[RPBE] CuNi2Zn3 (P4/mmm): density of states within about 0.2 eV of the Fermi energy = 0.424 states/eV per atom
[PW91] PTe2TiZr, 2D form: work function = 5.05 eV
[r²SCAN] beta-brass (CuZn) (Pm-3m): mean atomic volume = 12.6 A^3/atom [measured: volume = 12.77 Å³/atom (diffraction)]
[r²SCAN+D3(BJ)] Al3As2Sb (P2/m) (remark: doubtful: it includes the strain energy of another functional's geometry): enthalpy of formation = -0.12 eV/atom
[GW (G0W0@PBE)] 2H-CuO2Sc (P63/mmc), at 3 GPa: calculated bandgap = 3.49 eV [measured: CuO2Sc (phase not stated) at ambient pressure: optical gap = 3.3 eV]
[GGA-PBEsol] InAl4Sb5 (R3m): mean atomic volume = 30.3 A^3/atom
[GGA-PBEsol] MgCdZn2O4 (P3m1), -1% uniaxial strain along [1-100]: mean atomic volume = 12.8 A^3/atom
[GGA-PBEsol] Al5V2 (P4/mbm), -1% axial strain in the [100] direction: c-axis lattice parameter = 2.699 Å, density = 3.657 g/cm^3, mean nearest-neighbour distance = 2.656 Å, smallest first-neighbour distance of aluminum = 2.637 Å, maximum first-shell bond length around aluminum = 2.919 Å, mean transverse normal strain = 0.181 %
[GGA-PBE] MoNbW2 (C2/m), C2/m configuration, 67% heteroatomic pairs: density of states within about 0.4 eV of the Fermi energy = 0.447 states/eV per atom
[DFT-LDA] LuO8Ta2Y (P2): average nearest-neighbor distance at the 8-coordinate Lu site = 2.283 Å
[GGA-PBE] ordered Zr0.375Hf0.125Ti0.5Si (Pmm2): density of states within about 0.4 eV of the Fermi energy = 0.575 states/eV per atom
[GGA-PBEsol] MnSi (P63/mmc), initial structure: wurtzite: density = 4.284 g/cm^3, mean nearest-neighbour distance = 2.273 Å, a = 4.043 Å, c-axis lattice parameter = 4.546 Å, minimum distance from Mn to any other atom = 2.273 Å [measured: MnSi (P213): density = 5.9 g/cm³ (given as specific gravity)]
[GGA-PBE] ordered Ga0.5Al1.5BP3 (Cm), -1.5% (100) biaxial strain: hole conductivity effective mass (directional harmonic mean) = 0.385 m₀, strain-induced change in total energy = 4.781 meV/atom, average in-plane stress (tensile positive) = -2.960 GPa
[PBE+D3] Cl2CuF2Sb (P4mm): density of states within about 0.2 eV of the Fermi energy = 0.119 states/eV per atom
[LDA (VWN)] Lu2PbPd2 (P4/mbm): density of states within about 0.2 eV of the Fermi energy = 0.539 states/eV per atom
[HSE06@PBE] K2NbO6Sb (Fm-3m): calculated bandgap = 4.26 eV
[GGA-PBE] hexagonal diamond Si (P63/mmc): G_Hill = 61.23 GPa, Young's modulus (Voigt–Reuss–Hill average) = 149.3 GPa, energy relative to the R-3 phase = -148.2 meV/atom [measured: Si (Fd-3m): shear modulus = 66.2 GPa, Young's modulus = 165 GPa (bulk)]
[MACE-MPA-0 (machine-learned potential)] TiTaRu2 (Fm-3m): G_Hill = 58.48 GPa, Young's modulus (Voigt–Reuss–Hill average) = 161.2 GPa, second-order elastic constant C11 = 287.3 GPa, second-order elastic constant C12 = 186.7 GPa, second-order elastic constant C44 = 64.67 GPa, Voigt-Reuss-Hill Poisson ratio ν_VRH = 0.378
[r²SCAN] BeCsF4Na (P63): density = 3.212 g/cm^3, c-axis lattice parameter = 9.373 Å, average nearest-neighbor distance at the 9-coordinate Cs site = 3.125 Å
[PW91] S4SnTi, 2D form: ionization potential (IP) = 6.46 eV
[PBE0@PBE] ordered Ga0.5Al1.5O3 (R3), -2% axial strain in the [0001] direction: calculated smallest direct gap = 7.039 eV [measured: Ga0.5Al1.5O3 (alloy, R-3c): band gap = 7.88 eV (film, XPS energy-loss onset)]
[GGA-PBE] O5Ta2 (Cmmm), -2.4% axial strain in the [001] direction: calculated bandgap = 2.22 eV [measured: O5Ta2 (phase not stated): band gap = 4.0 eV (n-type)]
[GGA-PBEsol] CdO3Zr (Pm-3m): bulk modulus B = 169 GPa
[GGA-PBEsol] ordered ZnSn0.5Ge0.5N2 (Pc), -2% axial strain in the [100] direction: calculated smallest direct gap = 0.884 eV
[GGA-PBE] Pb5SSeTe3 (I4mm), -1.6% uniaxial strain along [001]: mean transverse normal strain = 0.137 %
[HSE06@PBE] N11Si6Y3 (P4bm): calculated smallest direct gap = 4.458 eV
[GGA-PBEsol] HfO2 (Pbca): density = 9.090 g/cm^3, mean nearest-neighbour distance = 2.036 Å, a = 5.490 Å, length of lattice vector b = 9.804 Å, c-axis lattice parameter = 5.716 Å, average nearest-neighbor distance at the 6-coordinate Hf site = 2.075 Å [measured: a = 5.06, b = 10.017, c = 5.228 Å (diffraction, on the paper's own axes); HfO2 (phase not stated): density = 10.01 g/cm³]
[PBE+D3(BJ)] GeN4SiSn (Pm) (remark: doubtful: it includes the strain energy of another functional's geometry): enthalpy of formation = -0.26 eV/atom
[DFT-LDA] ordered ZnS0.5Se0.5 (Cm), [001]–[010] shear strain: +3.6% (remark: doubtful: the differences between the cells may be largely numerical noise or rounding): m_e* = 0.13 m₀
[HSE06@PBE] ZnBi2SnO6 (R3), +1.5% uniaxial strain along [11-20]: calculated bandgap = 4.21 eV
[PET-OMAD-S (machine-learned potential)] Ge2N4Sn (R3m): G_Hill = 133.2 GPa, Young's modulus (Voigt–Reuss–Hill average) = 327.0 GPa, second-order elastic constant C11 = 408.7 GPa, second-order elastic constant C12 = 109.9 GPa, second-order elastic constant C13 = 83.43 GPa, second-order elastic constant C33 = 425.8 GPa
[GGA-PBE] O6PbSrZr2 (I4mm): mean atomic volume = 14.8 A^3/atom